First-principles data

formula & symmetry & system & measured & method & remark & result \\
\hline
YNi2B2C & I4/mmm & - & a = 3.526 Å (298 K) & PBEsol & - & length of lattice vector a 3.501 Å; unit cell dimension c 10.34 Å; theoretical density 6.289 g/cc; average nearest-neighbor distance 1.847 Å; closest atom–atom distance 1.493 Å \\
TiSe & P6$_3$/mmc, #194 & - & a = 3.56, c = 6.22 Å (NiAs type (B8)) & PBEsol & - & length of lattice vector a 3.358 Å; unit cell dimension c 6.754 Å; theoretical density 6.388 g/cc; average nearest-neighbor distance 2.571 Å; closest atom–atom distance 2.571 Å \\
ZnHgCdTe$_3$ & Cm, #8 & (010) slab, thickness t = 9.2 Å & - & Stillinger-Weber (force field) & - & surface energy σ 0.56 J m⁻² \\
Al$_2$NiCo & Pmm2, #25 & - & - & PET-OMat-S (machine-learned potential) & - & E$_{form}$ -0.36 eV/atom \\
InScN$_2$ & R$\bar{3}$m, #166 & +1.6% in-plane biaxial strain, (0001)-oriented (pseudocubic {111}) & - & PBEsol & - & length of lattice vector a 3.300 Å; unit cell dimension c 15.41 Å \\
PdPtSi$_2$ & Pmc2$_1$, #26 & (010) slab, thickness t = 12.2 Å & - & vdW-DF & - & work function 4.64 eV \\
β-MoGe$_2$ & - & - & MoGe2 (Pnma): volume = 15.65 Å³/atom (diffraction) & PBE & - & volume 15.4 Å³/atom \\
NbW2CrP2 & P4mm & Hf substituting for Nb, 1 in 4 & - & PBE & - & substitution energy E$_{sub}$ 0.04 eV \\
Hf2PbSi & Pmn21 & (100) surface, 7.9 Å film & - & HSE06 & - & work function 3.75 eV \\
ZrHfO4 & P-4m2 & - & - & PBE & - & computed band-gap energy 4.26 eV \\
PdNiSi2 & Pmn21 & - & - & PBEsol & - & E$_{form}$ -0.55 eV/atom \\
diamond-cubic Ge & Fd-3m & neutral Ge interstitial, 32-atom cell, from the pure elements & - & PBEsol & doubtful: it includes the strain energy of another functional's geometry & E$_{form}$ 3.16 eV \\
Ge$_2$Si$_5$ & P1, #1 & neutral Si monovacancy (site 4 of 10), 28-atom supercell & - & PBE & - & computed highest occupied to lowest unoccupied eigenvalue gap 0.000 eV \\
BiSbSe2I2 & Pmc21 & - & - & PBE & doubtful: it includes the strain energy of another functional's geometry & E$_{form}$ -0.42 eV/atom \\
TiW & Cmmm & (010) surface, 4.5 Å film & - & PBEsol & - & surface energy σ 2.71 J m⁻² \\
Sb2TeSe & P3m1 & Cl substituting for Te (site 2 of 3), 1 in 9 & - & r²SCAN+D3(BJ) & doubtful: it includes the strain energy of another functional's geometry & substitution energy E$_{sub}$ -0.16 eV \\
AlIn$_3$Cu$_4$O$_8$ & P2/m, #10 & - & - & PBEsol & - & E$_{form}$ -1.38 eV/atom \\
Zn$_5$S$_4$Se & R3m, #160 & - & - & SevenNet-l3i5+D3(BJ) (machine-learned potential) & - & elastic tensor component C$_{44}$ 23.58 GPa; Poisson's ratio (Voigt–Reuss–Hill average) 0.335 \\
Mo$_2$WS$_6$ & Cm, #8 & sheet, 1-layer slab & - & PET-MAD-S 1.6+D3(BJ) (machine-learned potential) & - & E$_{form}$ -0.96 eV/atom \\
L11 CuNi & - & neutral Ni monovacancy, 32-atom host supercell, Cu-rich regime & - & LDA & doubtful: it includes the strain energy of another functional's geometry & E$_{form}$ 2.12 eV \\
PtS$_2$ & P$\bar{3}$m1, #164 & sheet, 4-layer-thick film & - & LDA & - & ionization potential 5.51 eV \\
AlScCO & R$\bar{3}$m, #166 & As incorporated on the C sublattice, substituted fraction x = 1/8 & - & r2SCAN & doubtful & substitution energy E$_{sub}$ 1.27 eV \\
CuS & Cmcm, #63 & (001) slab, thickness t = 13.2 Å & - & PBE & - & electronic DOS in a window of about ±0.2 eV centered on the Fermi energy 0.201 states/eV per atom \\
NbS$_2$ & P6$_3$/mmc, #194 & neutral Nb monovacancy, 24-atom supercell & - & PBE+D3(BJ) & - & avg. 1NN radial relaxation around the defect (+ outward, − inward) 0.013 Å; largest atomic shift in the host crystal 0.064 Å \\